We ran PBEsol+DMFT on L10 manganese aluminum (+1% uniaxial strain along [100], other dimensions held) and found that its largest lasting moment of a d shell in the paramagnet is 2.556 μB and its largest instantaneous moment of a d shell is 2.962 μB. We ran PBEsol on Al2Se5 [#87] (+0.5% biaxial strain in the (001) plane) and found that its static permittivity is 19.6. When Sn4SSeTe2 [#166] (on the lattice of Pb4SSeTe2) is calculated with LDA (remark: without LO-TO splitting), the top optical phonon is 180 cm-1. We ran PET-OMat-S (machine-learned potential) on Hg2SeTe [#160] (+1.5% biaxial strain in the (11-20) plane) and found that its lowest optical phonon at the zone centre (negative if imaginary) is 19.83 cm⁻¹. When ZrBa2Li2S5 [#12] (+1% biaxial strain in the (001) plane, other dimensions held) is calculated with WC, the energy relative to the unstrained cell is 1.777 meV/atom and the mean in-plane stress, positive in tension is 1.223 GPa. We ran SCAN+rVV10 on Nb2W5Ta [#139] and found that its volume is 16.2 Å³/atom. When magnesium telluride [#166] (-0.5% biaxial strain in the (0001) plane) is calculated with HSE06+D3(BJ), the volume is 30.3 Å³/atom. Experiment gives unstrained MgTe (P63mc) a volume of 33.00 Å³/atom (diffraction). When GaAgFr2F6 [#225] (-0.75% biaxial strain in the (111) plane) is calculated with HSE03, the theoretical smallest direct gap is 4.556 eV, the energy relative to the unstrained cell is 0.447 meV/atom and the mean in-plane stress, positive in tension is -0.522 GPa. We ran PBEsol on InAl2Co6Hf3 [#71] and found that its volume is 13.7 Å³/atom. We ran SOGGA on Zn6CuCa2 [#164] and found that its energy of formation is -0.16 eV/atom. We ran PET-OMat-S (machine-learned potential) on sodium hydroselenide [#11] and found that its energy of formation is -0.60 eV/atom. In experiments on NaHSe (phase not stated), the formation enthalpy is -27.8 kcal/mol (298 K). We ran PBEsol on ZnCdSeTe [#156] (remark: without LO-TO splitting) and found that its top optical phonon is 221 cm-1. We ran PBEsol on zinc-blende ZnS (+1% uniaxial strain along [001]) and found that its theoretical smallest direct gap is 2.059 eV. Experimentally, unstrained ZnS (zincblende, F-43m) has a band gap of 3.68 eV (300 K). When Co2RhLa [#166] is calculated with r2SCAN, the density of states within about 0.2 eV of the Fermi level is 0.750 states/eV per atom, the mean Fermi velocity is 3.798 10⁵ m/s, the spin polarisation near the Fermi level is -36.28 % and the largest spin moment on one atom is 1.783 μB. When CrB-type tantalum monoboride is calculated with LDA (VWN), the density of states within about 0.2 eV of the Fermi level is 0.215 states/eV per atom and the mean Fermi velocity is 6.531 10⁵ m/s. When VLa2CdO6 [#148] is calculated with PET-OMat-S (machine-learned potential) (remark: without LO-TO splitting), the top optical phonon is 622 cm-1. When β-HgS [F-43m] (+2% biaxial strain in the (001) plane) is calculated with optPBE-vdW, the volume is 27.7 Å³/atom. In the lab, unstrained HgS (F-43m) shows a volume of 25.05 Å³/atom (diffraction). We ran PET-OMAD-S (machine-learned potential) on AlIn3As4 [#156] (+1.5% biaxial strain in the (0001) plane, other dimensions held) and found that its energy relative to the unstrained cell is 4.902 meV/atom and its mean in-plane stress, positive in tension is 1.892 GPa. We ran r2SCAN on Be4SO3 [Amm2] (+2% biaxial strain in the (001) plane) and found that its lowest optical phonon at the zone centre (negative if imaginary) is 145.5 cm⁻¹, its mean electronic relative permittivity is 3.619 and its long-wavelength refractive index (mean over directions) is 1.902. When Rh6Hf2C [#225] is calculated with PBEsol, the Poisson's ratio (Hill average) is 0.301, the longitudinal speed of sound in a polycrystal is 5.607 km/s, the transverse speed of sound in a polycrystal is 2.989 km/s and the elastic Debye temperature is 414.0 K. We ran HSE06 on quaternary Heusler SnNiCoMn (+1% biaxial strain in the (001) plane) and found that its volume is 14.2 Å³/atom. We ran PET-MAD-S 1.6+D3(BJ) (machine-learned potential) on ThCaBr6 [#12] (remark: without LO-TO splitting) and found that its top optical phonon is 221 cm-1. When scandium monogermanide [#63] is calculated with LDA, the volume is 18.0 Å³/atom. We ran SevenNet-0 (machine-learned potential) on Al3PtY3Si2 [#189] and found that its shear modulus (Hill average) is 24.02 GPa, its Young's modulus (Hill average) is 65.88 GPa, its elastic constant C11 is 102.2 GPa, its elastic constant C12 is 70.38 GPa, its elastic constant C13 is 71.53 GPa and its elastic constant C33 is 151.0 GPa.